DFT results

Ir2CoNiGe8 (space group I4/mmm) by DFT-HSE06 → density of states within about 0.4 eV of the Fermi energy 0.234 states/eV per atom, Γ-point frequency of the computational cell's topmost phonon branch 247.8 cm-1, alloy formation enthalpy from the P4/mmm parent compounds IrCoGe4 and IrNiGe4 -4.259 meV/atom
BaCd2P2 (space group P-3m1) by DFT-HSE06 → calculated VBM–CBM gap 1.3 eV [expt.: band gap 1.46 eV (powder, photoluminescence)]